TaRuFe2 (P4/mmm) was studied in revTPSS, where its net spin moment equals 0.70 μB per atom.
Within rVV10, C8H6N2O2Te4 (P-1) (-2% biaxial strain in the (010) plane) is found to have a density of electronic states g(E) within roughly 0.4 eV on either side of the Fermi level of 0.098 states/eV per atom, an energy relative to the unstrained structure of 1.563 meV per atom and a ⟨σ∥⟩ (tension positive) of -0.914 GPa.
monoclinic C26H16O2 (#14) (at 1.5 GPa) was studied in r2SCAN+D3(BJ), where its volume equals 8.7 Å³/atom. In experiments on C26H16O2 (P21/c) at ambient pressure, the volume is 10.26 Å³/atom (296 K, diffraction).
Rb2SiH6 (Fm-3m) was studied in GGA-PBEsol (remark: without LO-TO splitting), where its top zone-centre optical mode equals 1747 cm-1. When it is measured, the highest zone-centre phonon is 1742 cm⁻¹ (powder, Raman).